First-principles data

Crystal  Space group  Theory  Result  expt.
MnCu₃  Pm3̄m, #221  PBEsol  spin-resolved plasma frequency ωp (each spin) 3.2 eV; DOS at EF per spin channel 0.31 per eV per atom; λe-ph (spin-up and spin-down carriers, each) 0.24; electron–phonon transport coupling constant λtr for carriers of either spin 0.27  -
FeB-type hafnium monosilicide  -  r2SCAN  a-axis plasma energy 2.9 eV; plasma frequency along the b axis 3.0 eV; plasma energy along the c axis 2.9 eV  -
Rh₆Sn₅B₂  P6̄2m, #189  r2SCAN  a-axis plasma energy 3.3 eV; plasma energy along the c axis 3.7 eV  -
IrAuSn2  P-3m1  PBEsol with spin–orbit coupling  free-carrier plasma frequency 6.2 eV; rms Fermi velocity 0.85 ×10⁶ m/s; total density of states at EF (spin up + spin down) 0.41 per eV per atom; electron–phonon coupling constant λ 0.47; electron–phonon transport coupling constant λtr 0.47; phonon energy at which the cumulative transport electron-phonon coupling reaches half its total 7.8 meV  -
Rb₂Hg₇  P3̄m1, #164  PBEsol with spin–orbit coupling  a-axis plasma energy 4.2 eV; plasma energy along the c axis 3.7 eV  -
Mg₃Ru₂  P4₁32, #213  r2SCAN  free-carrier plasma frequency 2.1 eV; rms Fermi velocity 0.27 ×10⁶ m/s; logarithmic average phonon frequency ω_log 20 meV; ħω̄_2 22 meV; EPC constant λ × second moment of the phonon energy ⟨ω²⟩ 130 meV²; energy below which phonons contribute 50% of the EPC constant λ 21 meV  -
TbIr2Si2  I4/mmm  r2SCAN  free-carrier plasma frequency 4.5 eV; rms Fermi velocity 0.56 ×10⁶ m/s; total density of states at EF (spin up + spin down) 0.40 per eV per atom; electron–phonon coupling constant λ 0.35; electron–phonon transport coupling constant λtr 0.36; phonon energy at which the cumulative transport electron-phonon coupling reaches half its total 14 meV  -
SrCaGa2Si2  P63/mmc  r2SCAN  a-axis plasma energy 3.1 eV; plasma energy along the c axis 3.1 eV  -
Ta2Se  P4/nmm  r2SCAN  a-axis plasma energy 3.1 eV; plasma energy along the c axis 1.7 eV  -
TiTe₄  P4/mcc, #124  PBEsol with spin–orbit coupling  free-carrier plasma frequency 1.9 eV; rms Fermi velocity 0.39 ×10⁶ m/s; total density of states at EF (spin up + spin down) 0.24 per eV per atom; electron–phonon coupling constant λ 0.22; electron–phonon transport coupling constant λtr 0.20; phonon energy at which the cumulative transport electron-phonon coupling reaches half its total 12 meV  -
SnTaS2  P63/mmc  PBEsol with spin–orbit coupling  free-carrier plasma frequency 4.4 eV; rms Fermi velocity 0.67 ×10⁶ m/s; total density of states at EF (spin up + spin down) 0.33 per eV per atom; electron–phonon coupling constant λ 0.51; electron–phonon transport coupling constant λtr 0.50; phonon energy at which the cumulative transport electron-phonon coupling reaches half its total 12 meV  electron–phonon coupling constant 0.57 (polycrystal, by McMillan's formula, McMillan formula from Tc and Debye temperature)
hafnium  P6/mmm, #191  r2SCAN  free-carrier plasma frequency 3.5 eV; rms Fermi velocity 0.41 ×10⁶ m/s; total density of states at EF (spin up + spin down) 0.62 per eV per atom; electron–phonon coupling constant λ 0.37; electron–phonon transport coupling constant λtr 0.37; phonon energy at which the cumulative transport electron-phonon coupling reaches half its total 12 meV  Hf (P63/mmc): electron–phonon coupling constant 0.34 (by McMillan's formula, from Tc and Debye temperature, mu* = 0.13)